LaRhF6 in R-3
functional: SevenNet-0 (machine-learned potential)
incompressibility: 14 GPa

Al₂As₂GaInSb₂ in Cm, monoclinic, +1.2% axial strain in the [010] direction
functional: PBEsol
strain energy per atom: 0.938 meV atom⁻¹
uniaxial stress (+ tensile, − compressive): 0.923 GPa

BaGe₂NiRu in F222, orthorhombic
functional: MACE-MPA-0 (machine-learned potential)
maximum phonon frequency at Γ (simulation cell): 241.5 cm^-1

AlGaN₃Sc in I4mm, tetragonal
functional: PBEsol
remark: without LO-TO splitting
maximum zone-center phonon frequency (no LO-TO splitting): 711 cm^-1

lonsdaleite (C) in P6₃/mmc, hexagonal
functional: r2SCAN
modulus of rigidity (Hill average): 554.0 GPa
Hill Young's modulus E_H: 1179 GPa
second-order elastic constant C11: 1244 GPa
second-order elastic constant C12: 94.68 GPa
second-order elastic constant C13: 7.35 GPa
second-order elastic constant C33: 1352 GPa
experimental value: C (diamond, Fd-3m): shear modulus = 520 GPa, Young's modulus = 1200 GPa (298 K)

AlInN₄Sc₂ in Pm, monoclinic
functional: WC
heat of formation: -1.42 eV per atom

Hf₂N₂Se in P6₃/mmc, hexagonal, (0001) in-plane biaxial strain of +1.5%, no out-of-plane cell relaxation
functional: DSH
calculated minimum direct energy gap: 2.854 eV

Co₆Cr₃Ga₂In in Immm, orthorhombic
functional: PBEsol+DMFT
calculated energy gap: 0.00 eV

BaIn₅ in P6/mmm, hexagonal
functional: PBEsol
bulk resistivity at room temperature: 37.1 μΩ-cm

CdHfO₃ in Cmcm, orthorhombic
functional: r2SCAN
heat of formation: -2.67 eV per atom

CHfNNb in Pmma, orthorhombic
functional: PET-MAD-S 1.6 (machine-learned potential)
mean atomic volume: 11.5 Å³/atom

B₂CdGeO₆ in R3̄, rhombohedral
functional: HISS
calculated minimum direct energy gap: 6.916 eV

LaSbTeY in R3m, rhombohedral
functional: r2SCAN
basal-plane resistivity due to electron-phonon scattering at 300 K: 22.67 μΩ-cm
phonon-limited resistivity along the c axis at 300 K: 22.04 μΩ-cm
λ_ep: 0.255
electron mean free path λ (300 K): 9.460 nm

O₅Sc₂Sr₂ in C2/m, monoclinic
functional: PBEsol
heat of formation: -3.23 eV per atom

33R-CSi in R3m, rhombohedral, under biaxial strain of +3% in the (0001) plane
functional: r2SCAN
unit cell dimension a: 3.171 angstrom
c: 82.68 angstrom
ρ: 3.052 g/cc
average nearest-neighbor distance: 1.894 angstrom
minimum first-shell distance around C: 1.891 angstrom
d_max from C to its first coordination shell: 1.932 angstrom
experimental value: unstrained CSi (33R, R3m): a = 3.073, c = 82.94 Å; unstrained CSi (hexagonal or cubic): density = 3.217 g/cm³

FeGaInMn in Pmmm, orthorhombic
functional: optB88-vdW
density of states within about 0.2 eV of the Fermi energy: 0.780 states/eV per atom
mean carrier speed at the Fermi energy: 3.225 10⁵ m/s
spin polarization P close to the Fermi level: -42.19 %
highest spin magnetic moment among all atomic sites: 2.796 Bohr magnetons

Mo₃Nb₄Pt in Pmmm, orthorhombic, under biaxial strain of +4.5% in the (001) plane
functional: HSEsol
calculated energy gap: 0.00 eV

Cu2NiSiO4 in P2/m
functional: MACE-MPA-0 (machine-learned potential)
wavenumber of the lowest-lying optical phonon at the Brillouin zone centre (negative if imaginary): 99.53 cm^-1

F₆Li₂Ti in P3̄1m, trigonal
functional: QSGW
calculated minimum direct energy gap: 10.68 eV

SbTaTi in I4/mmm, tetragonal, [001]–[110] shear strain: +1.8%
functional: HSE06
wavenumber of the lowest-lying optical phonon at the Brillouin zone centre (negative if imaginary): 98.48 cm^-1

AsGa₄P₃ in P3m1, trigonal, (112̄0) in-plane biaxial strain of +1%, no out-of-plane cell relaxation
functional: r²SCAN+D4
one-third of the trace of the high-frequency dielectric tensor: 9.716
static refractive index n(0) averaged over directions: 3.117

InPd₅ in P4/mmm, tetragonal
functional: r²SCAN+SOC
density of states within about 0.2 eV of the Fermi energy: 0.888 states/eV per atom

Ge5SiN8 in R-3m
functional: GLLB-SC
calculated energy gap: 3.96 eV

L12 Pt₃Zr in Pm3̄m, cubic, under biaxial strain of -0.75% in the (001) plane
functional: PBEsol
wavenumber of the lowest-lying optical phonon at the Brillouin zone centre (negative if imaginary): 115.0 cm^-1

Cu₃O₄P in P4̄3m, cubic
functional: HSE06
remark: doubtful
calculated minimum direct energy gap: 1.983 eV

Er2BiTe in R-3m, at 1.5 GPa
functional: HSE06
magnetic moment: 1.51 μ_B/atom

CaIrN in P4₂/mmc, tetragonal
functional: SCAN+rVV10
density of states within about 0.2 eV of the Fermi energy: 0.381 states/eV per atom

B₃Ca₄LaO₁₀ in Cm, monoclinic, at 7.5 GPa
functional: MACE-MPA-0 (machine-learned potential)
mean atomic volume: 12.4 Å³/atom
experimental value: B3Ca4LaO10 (Cm) at ambient pressure: volume = 13.01 Å³/atom (diffraction)

HfSe₂Te₂Zr in C2/m, monoclinic, under biaxial strain of -0.8% in the (100) plane
functional: rVV10
mean atomic volume: 28.8 Å³/atom

rutile O₂Sn, (100) in-plane biaxial strain of +3%, no out-of-plane cell relaxation
functional: HSE06
calculated minimum direct energy gap: 2.179 eV
strain energy per atom: 32.28 meV atom⁻¹
direction-averaged in-plane stress σ_ip (positive for tension): 13.41 GPa
experimental value: unstrained O2Sn (P42/mnm): band gap = 3.5 eV (approximate)

alpha-quartz GeO₂, under biaxial strain of +3% in the (0001) plane
functional: PBEsol
calculated energy gap: 3.27 eV
experimental value: unstrained GeO2 (hexagonal, quartz type, P3121): band gap = 6.6 eV

cubic Na₃Sb, uniaxial [001] strain of +1%, laterally clamped
functional: r2SCAN
strain energy per atom: 0.121 meV atom⁻¹
uniaxial stress (+ tensile, − compressive): 0.224 GPa